DFT results

Compound, Symmetry, Case, Method, Result, lab value
MgTeO₄, #63, -, MACE-MPA-0 (machine-learned potential), lowest optical-branch frequency at the BZ center (negative for an imaginary mode) 88.96 cm^-1, -
LiFeNbO₄, #74, -, PET-OMat-S (machine-learned potential), lowest optical-branch frequency at the BZ center (negative for an imaginary mode) -133.1 cm^-1, -
Cu₄NH, #215, in the Cu₄NF lattice, PBEsol, lowest optical-branch frequency at the BZ center (negative for an imaginary mode) -41.22 cm^-1, -
SnPbO₂, #99, (001) plane strained biaxially by -4.5%, r²SCAN+rVV10, lowest optical-branch frequency at the BZ center (negative for an imaginary mode) 106.3 cm^-1, -
ordered Ga₀.₇₅Al₀.₂₅Sb, #156, -, r²SCAN, lowest optical-branch frequency at the BZ center (negative for an imaginary mode) 40.14 cm^-1, -
ordered Sn₀.₂Ge₀.₁Si₀.₇, #44, -, GFN1-xTB (tight binding), lowest optical-branch frequency at the BZ center (negative for an imaginary mode) 31.47 cm^-1, -
C15 ScAl₂, -, (001) plane strained biaxially by +1.5%, PBEsol, lowest optical-branch frequency at the BZ center (negative for an imaginary mode) 150.6 cm^-1, -
Hg₃S₂Se, #156, -, r²SCAN, lowest optical-branch frequency at the BZ center (negative for an imaginary mode) 18.21 cm^-1, -
Ga₅InSb₆, #156, -, PET-MAD-S 1.6 (machine-learned potential), lowest optical-branch frequency at the BZ center (negative for an imaginary mode) 26.90 cm^-1, -
willemite-II silicon nitride, -, -, PBEsol, lowest optical-branch frequency at the BZ center (negative for an imaginary mode) 273.1 cm^-1; average high-frequency dielectric constant 4.732; long-wavelength index of refraction (isotropic average) 2.175; optical birefringence (extraordinary minus ordinary) 0.000, Si3N4 (P63/m): electronic permittivity = 4; Si3N4 (amorphous): refractive index = 2.02 (at 633 nm)
wurtzite gallium(III) nitride, #186, pressurized to 10 GPa, PBE, lowest optical-branch frequency at the BZ center (negative for an imaginary mode) 134.2 cm^-1, -
GePb2, I-4m2, -, PBE, lowest optical-branch frequency at the BZ center (negative for an imaginary mode) 13.33 cm^-1, -